Computed values

crystal, symmetry, case, method, remark, result, lab value
Al2Se2ClBr, Cm, -, rVV10, -, hole mass (harmonic mean over directions) 0.844 m_e; shear modulus (Hill average) 7.88 GPa; Young's modulus (Hill average) 20.33 GPa; Poisson's ratio (Hill average) 0.290, -
orthorhombic VIr, Pmma, same cell size and shape as CrIr, r2SCAN, without LO-TO splitting, highest zone-center phonon frequency 295 cm⁻¹, -
rhombohedral LaScS₂, R3m, same cell size and shape as LaYS₂, PBEsol, doubtful, mean Fermi velocity 3.202 10⁵ m/s, -
orthorhombic Ba₄SiGeO₈, Pmn2₁, -, r2SCAN+rVV10, doubtful: the cell and its end members may not have kept one structure, energy of mixing from Ba2SiO4 and Ba2GeO4 in the Pnma structure 3.021 meV/atom, -
rhombohedral LaPtAl₄Ge₂, R3̄m, -, optPBE-vdW, -, volume 20.9 Å³ per atom, -
tetragonal Sc₂HfInC, P4/mmm, -, LDA, -, calculated band gap 0.00 eV, -
Rb3K3OSe2, Fmm2, on the lattice of Rb3K3OTe2, PBEsol, doubtful, mean electronic relative permittivity 4.258; long-wavelength refractive index (mean over directions) 2.063, -
SnSi3, P3m1, -1% uniaxial strain along [0001], evGW@r2SCAN, doubtful, calculated smallest direct gap 0.786 eV, -
cubic BaSrNb₂O₆, Fm3̄m, at p = 5 GPa, PET-OMat-S (machine-learned potential), -, lowest optical phonon at the zone centre (negative if imaginary) 51.18 cm⁻¹, -
orthorhombic LaCN₂F, Cmcm, -, HSE06, -, calculated smallest direct gap 3.966 eV, -
trigonal SrRuTeO₆, P312, -0.8% strain applied along the [0001] axis, PBEsol+DMFT, -, largest lasting moment of a d shell in the paramagnet 1.725 μB; largest instantaneous moment of a d shell 2.077 μB, -
cubic TiV₂Ru, F4̄3m, at p = 6 GPa, HISS, -, volume 13.2 Å³ per atom, -
tetragonal Zr₂InAl, P4/mmm, -, HSE06, -, volume 20.5 Å³ per atom, -
TiPTe, Immm, -, r2SCAN+rVV10, -, formation energy -0.82 eV per atom, -
tetragonal AuCu₂SbS₄, I4̄2m, +1% strain applied along the [001] axis, HSE06, doubtful, calculated band gap 0.54 eV, -
tetragonal Sr₂Ca₂Ru₄SiGe₃, I4mm, -, PBEsol, -, longitudinal speed of sound in a polycrystal 4.291 km/s; transverse speed of sound in a polycrystal 2.538 km/s; elastic Debye temperature 302.2 K, -
Cs4Au2SbAs, Amm2, -, HSE06, -, calculated band gap 1.59 eV, -
rhombohedral GeSbSe₃, R3̄, -0.5% strain applied along the [11̄00] axis, r2SCAN+D3(BJ), -, volume 26.8 Å³ per atom, -
orthorhombic BiAlO₃, Amm2, -, AFQMC, -, cohesive energy 5.190 eV/atom, -
Mg3Cu2In, P4/mmm, on the lattice of Mg3Pd2In, HSE06, -, calculated band gap 0.00 eV, -
delafossite CuGaO2, R-3m, -0.5% biaxial strain in the (10-10) plane, PBEsol, without LO-TO splitting, highest zone-center phonon frequency 716 cm⁻¹, "unstrained CuGaO2 (rhombohedral delafossite, R-3m): highest zone-centre phonon 729 cm⁻¹ (Raman spectroscopy)"
tetragonal Y₂PtAu, P4/mmm, -, r2SCAN, -, resistivity at 300 K 22.4 μΩ cm, -
cubic Ti₆PtGa, Pm3̄, -, r2SCAN, -, resistivity at 300 K 75.4 μΩ cm, -
Mn2FeGa, F-43m, -3% biaxial strain in the (001) plane, HSE06, -, calculated band gap 0.00 eV, -
tetragonal NbPt₂Al, P4/mmm, -, r2SCAN, -, density 13.91 g/cm³; mean distance to the nearest neighbour 2.674 Å; lattice constant a 2.874 Å; lattice constant c 7.374 Å; mean distance from the Pt site to its 13 nearest neighbours 2.827 Å, -
triclinic ZnIn₂S₂Se₂, P1, at p = 6 GPa, HSE06, -, lattice constant a 5.389 Å; lattice constant b 5.433 Å; lattice constant c 6.678 Å; density 5.347 g/cm³; mean distance to the nearest neighbour 2.378 Å; shortest distance from Se to its first shell of neighbours 2.420 Å, -
rhombohedral Mg₂CdZn₂Se₅, R3m, -, MN12-L, -, mean electron effective mass 0.15 electron masses, -
cubic Ti₄C, Pm3̄m, -, mBEEF, -, volume 14.9 Å³ per atom, -
rhombohedral RbLi₂SbBr₆, R3̄, biaxially strained by -1.6% in the (0001) plane, r2SCAN, without LO-TO splitting, highest zone-center phonon frequency 270 cm⁻¹, -
PdAuNiSn, P3m1, on the lattice of InAuNiSn, LDA, -, density of states within about 0.2 eV of the Fermi level 0.498 states/eV per atom; mean Fermi velocity 4.646 10⁵ m/s, -
monoclinic tungsten carbide (WC), P2₁/m, -, HSE06, -, volume 11.2 Å³ per atom, WC (P-6m2): volume 10.32 Å³/atom (diffraction)
LuPd2Sn, Fm-3m, +0.75% shear strain between [001] and [110], MACE-MPA-0 (machine-learned potential), -, lowest optical phonon at the zone centre (negative if imaginary) 73.25 cm⁻¹, -